LDA run on NiGe (Pm-3m) finished: volume = 12.3 Å³/atom; vs experiment: NiGe (Pnma): volume = 13.40 Å³/atom (diffraction)
r²SCAN run on Hf4CN (Cmmm) finished: formation energy = -1.05 eV/atom
GGA-PBEsol run on TiRu3 (Pm-3m) finished: formation energy = -0.18 eV/atom
optB88-vdW run on Sn3S3Se2Te (R3) finished: formation energy = -0.32 eV/atom
HSE06 run on InAl2Sn (Fm-3m) finished: formation energy = 0.25 eV/atom
r²SCAN+D3(BJ) run on gamma-InSe (R3m), -1.5% uniaxial strain along [1-100] finished: theoretical band gap = 0.92 eV; vs experiment: unstrained InSe (rhombohedral, R3m): band gap = 1.32 eV (indirect)
HSE06 run on Ga5AlAs6 (P31m) finished: theoretical smallest direct gap = 1.459 eV
AM05 run on ditungsten boride (W2B) (I4/mcm), +1.5% (110) biaxial strain, out-of-plane dimension fixed finished: density of states within about 0.2 eV of the Fermi level = 0.589 states/eV per atom
rSCAN run on SrHfP2O8 (C2/m) finished: theoretical smallest direct gap = 5.331 eV
GW (G0W0 from PBE) run on Cs2HgSe2 (I4/mmm) finished: theoretical smallest direct gap = 3.500 eV; vs experiment: Cs2HgSe2 (Pbam): optical gap = 3.0 eV (at an unstated temperature, by diffuse reflectance, on a powder)
r²SCAN run on Ti2InB2 (Cmmm) finished: lattice constant a = 3.058 Å, lattice constant b = 12.61 Å, lattice constant c = 3.273 Å, density = 6.111 g/cm³, mean distance to the nearest neighbour = 2.155 Å
HSE06 run on Nb6GaBi (Pm-3) finished: volume = 18.1 Å³/atom
GGA-PBEsol run on TiAg (P-3m1), 2/2 superlattice finished: phonon-limited resistivity at 300 K = 81.6 μΩ cm
r²SCAN run on ZrAgGa2 (P4/mmm) finished: volume = 17.5 Å³/atom
r²SCAN run on VIrO4 (Cmmm) finished: theoretical band gap = 0.00 eV
r²SCAN run on GaAl6BN8 (F-43m), at 4.5 GPa finished: volume = 9.8 Å³/atom
SevenNet-l3i5 (machine-learned potential) run on SrPtGa (P6_3/mmc) finished: bulk modulus = 61 GPa
LDA run on Zn2InPN4 (I-4) finished: theoretical band gap = 1.47 eV
GGA-PBEsol run on MgCo2Al3 (P4/mmm) finished: formation energy = -0.37 eV/atom
PET-OMAD-S (machine-learned potential) run on GaAl2P2As (I-4m2) finished: lowest optical phonon at the zone centre (negative if imaginary) = 87.43 cm⁻¹
r²SCAN+D3(BJ) run on YLu2F3Br6 (C2/m), +1% axial strain along [001] at fixed cross-section (remark: without LO-TO splitting) finished: highest zone-center phonon frequency = 514 cm-1
LDA+U run on SrCaIr4Ge4 (Cmmm) finished: density of states within about 0.2 eV of the Fermi level = 0.274 states/eV per atom
MS2 run on Al2SiS (I-42d) finished: hole mass (harmonic mean over directions) = 0.650 m_e
r²SCAN run on SnNbAsO6 (P312) finished: mean electron effective mass = 0.96 m_e
rVV10 run on Ti2Li (I4/mmm) finished: volume = 18.2 Å³/atom
r²SCAN run on V2Zn5Fe (C222) (remark: doubtful: two programs disagree under PBEsol) finished: density of states within about 0.2 eV of the Fermi level = 0.604 states/eV per atom, largest spin moment on one atom = 1.450 μB
r²SCAN run on Ge3SiO8 (P2/m) finished: bulk modulus = 266 GPa
r²SCAN run on CsHS (P21/m), -1% biaxial strain in the (010) plane finished: volume = 30.8 Å³/atom
PET-MAD-S 1.6 (machine-learned potential) run on Pb2SiGe3 (Cm) finished: lowest optical phonon at the zone centre (negative if imaginary) = 41.99 cm⁻¹
HSE06 run on ZrAu2In (Pmmm), in the unit cell of ZrIr2In finished: density of states within about 0.2 eV of the Fermi level = 0.413 states/eV per atom, mean Fermi velocity = 6.860 10⁵ m/s
vdW-DF run on CsKH2 (R3m) (remark: without LO-TO splitting) finished: highest zone-center phonon frequency = 745 cm-1
r²SCAN+rVV10+SOC run on TaRhAu2 (P4/mmm), on the lattice of TaRhNi2 finished: density of states within about 0.2 eV of the Fermi level = 1.000 states/eV per atom, mean Fermi velocity = 2.674 10⁵ m/s